Calculated properties

We ran LDA on Sn2Cu3Ag3 (Pm) (-1.5% uniaxial strain along [010]) and found that its density of states within about 0.2 eV of the Fermi level is 0.276 states/eV per atom, its energy relative to the unstrained cell is 1.123 meV/atom and its uniaxial stress, positive in tension is -1.109 GPa.
When AlZrN2 (R-3m) is calculated with PBE, the density of states within about 0.2 eV of the Fermi level is 0.243 states/eV per atom and the mean Fermi velocity is 6.868 10⁵ m/s.
We ran optB88-vdW on PtTaSe4 (P2/m) and found that its density of states within about 0.2 eV of the Fermi level is 0.558 states/eV per atom.
When FeB-type MnB (Pnma) is calculated with PBE, the density of states within about 0.2 eV of the Fermi level is 0.505 states/eV per atom, the spin polarisation near the Fermi level is 28.19 % and the largest spin moment on one atom is 1.810 μB.
When CrTiHfN3 (Imm2) is calculated with rSCAN, the density of states within about 0.2 eV of the Fermi level is 0.301 states/eV per atom, the spin polarisation near the Fermi level is -22.57 % and the largest spin moment on one atom is 2.697 μB.
When HfCr2CN2 (I4/mmm) is calculated with PBE (remark: not the ground state), the density of states within about 0.2 eV of the Fermi level is 0.575 states/eV per atom, the spin polarisation near the Fermi level is 63.80 % and the largest spin moment on one atom is 2.555 μB.
When AlZr2 (I4/mcm) (+0.5% biaxial strain in the (001) plane) is calculated with WC, the density of states within about 0.2 eV of the Fermi level is 1.145 states/eV per atom.
We ran PBE on NiPdSi2 (Pmn21) (-1.2% uniaxial strain along [010]) and found that its density of states within about 0.2 eV of the Fermi level is 0.247 states/eV per atom.
We ran PBEsol on ordered Ta0.5Nb0.5W (F-43m) (at 12 GPa) and found that its density of states within about 0.2 eV of the Fermi level is 0.598 states/eV per atom and its mean Fermi velocity is 7.757 10⁵ m/s.
When TaNb2TiC4 (P2/m) is calculated with r²SCAN, the density of states within about 0.2 eV of the Fermi level is 0.332 states/eV per atom.
When TaSe2 (P63/mmc) is calculated with r2SCAN+rVV10, the density of states within about 0.2 eV of the Fermi level is 0.772 states/eV per atom.
We ran PBE on AlAg (P-6m2) (+1.6% biaxial strain in the (0001) plane) and found that its density of states within about 0.2 eV of the Fermi level is 0.261 states/eV per atom, its mean Fermi velocity is 9.924 10⁵ m/s, its energy relative to the unstrained cell is 4.341 meV/atom and its mean in-plane stress, positive in tension is 2.340 GPa.
We ran optB88-vdW on MoNbN2 (P63/mmc) (on the lattice of WMoN2) and found that its density of states within about 0.2 eV of the Fermi level is 0.314 states/eV per atom.
When a sheet of WReSSe3 is calculated with r²SCAN, the density of states within about 0.2 eV of the Fermi level is 0.391 states/eV per atom.
When RuCoPtSi6 (P3m1) is calculated with optB86b-vdW, the density of states within about 0.2 eV of the Fermi level is 0.362 states/eV per atom.
We ran r²SCAN on Zr3W3Bi2 (R32) and found that its density of states within about 0.2 eV of the Fermi level is 0.433 states/eV per atom.
When MoSnSe4 (P-6m2) is calculated with r²SCAN, the density of states within about 0.2 eV of the Fermi level is 0.235 states/eV per atom.
When Ru2YP2 (I4/mmm) (+1% uniaxial strain along [001]) is calculated with PBE, the density of states within about 0.2 eV of the Fermi level is 0.380 states/eV per atom, the energy relative to the unstrained cell is 0.900 meV/atom and the uniaxial stress, positive in tension is 1.827 GPa.
When HfTa2C3 (I4/mmm) (+1.6% uniaxial strain along [100], other dimensions held) is calculated with WC, the density of states within about 0.2 eV of the Fermi level is 0.288 states/eV per atom.
When GeGa2Te4 (R-3m) is calculated with rev-vdW-DF2, the density of states within about 0.2 eV of the Fermi level is 0.398 states/eV per atom.
We ran PBEsol on RuSrO3 (Imma) and found that its density of states within about 0.2 eV of the Fermi level is 0.473 states/eV per atom, its spin polarisation near the Fermi level is -25.63 % and its largest spin moment on one atom is 0.965 μB. When RuSrO3 (Pnma) is measured, the ordered moment is 1.4 μB (for Ru, neutron powder diffraction).
We ran TPSS on NiPdGeSi (Pmn21) (+4.5% biaxial strain in the (001) plane, other dimensions held) and found that its density of states within about 0.2 eV of the Fermi level is 0.291 states/eV per atom, its energy relative to the unstrained cell is 54.01 meV/atom and its mean in-plane stress, positive in tension is 12.20 GPa.
We ran BLYP on Ga2InAsSb2 (P3m1) (+2.25% shear strain between [0001] and [1-100]) and found that its density of states within about 0.2 eV of the Fermi level is 0.106 states/eV per atom, its energy relative to the unstrained cell is 1.113 meV/atom and its shear stress is 0.492 GPa.
We ran PBE on Ni4CeSi (Cmmm) (-1.5% biaxial strain in the (001) plane) (remark: doubtful) and found that its density of states within about 0.2 eV of the Fermi level is 0.952 states/eV per atom.
When TiSi (Cmmm) (-1% uniaxial strain along [010]) is calculated with PBE, the density of states within about 0.2 eV of the Fermi level is 0.579 states/eV per atom, the energy relative to the unstrained cell is 0.379 meV/atom and the uniaxial stress, positive in tension is -0.923 GPa.
When hexagonal GeSb2Te4 (R-3m) is calculated with rev-vdW-DF2, the density of states within about 0.2 eV of the Fermi level is 0.306 states/eV per atom.
We ran r²SCAN on Ru2CaSrO6 (Imm2) (-0.75% uniaxial strain along [100]) and found that its density of states within about 0.2 eV of the Fermi level is 0.283 states/eV per atom, its spin polarisation near the Fermi level is -99.86 %, its largest spin moment on one atom is 1.437 μB, its energy relative to the unstrained cell is 0.494 meV/atom and its uniaxial stress, positive in tension is -1.543 GPa.
We ran optB88-vdW on BiIn (P4/nmm) (remark: doubtful) and found that its density of states within about 0.2 eV of the Fermi level is 0.312 states/eV per atom.
When AgCuSn2 (P3m1) (on the lattice of AgCuAl2) is calculated with r²SCAN, the density of states within about 0.2 eV of the Fermi level is 0.345 states/eV per atom and the mean Fermi velocity is 9.927 10⁵ m/s.
When BiGa (F-43m) (on the lattice of GaSb) is calculated with PBE (remark: doubtful), the density of states within about 0.2 eV of the Fermi level is 0.078 states/eV per atom.
We ran r²SCAN on h-Al2Ti (-1.2% biaxial strain in the (001) plane) and found that its density of states within about 0.2 eV of the Fermi level is 0.381 states/eV per atom, its energy relative to the unstrained cell is 3.437 meV/atom and its mean in-plane stress, positive in tension is -2.968 GPa.
We ran PBEsol on Ta2ZrSi2Ge (Cmmm) (at 15 GPa) and found that its density of states within about 0.2 eV of the Fermi level is 0.449 states/eV per atom.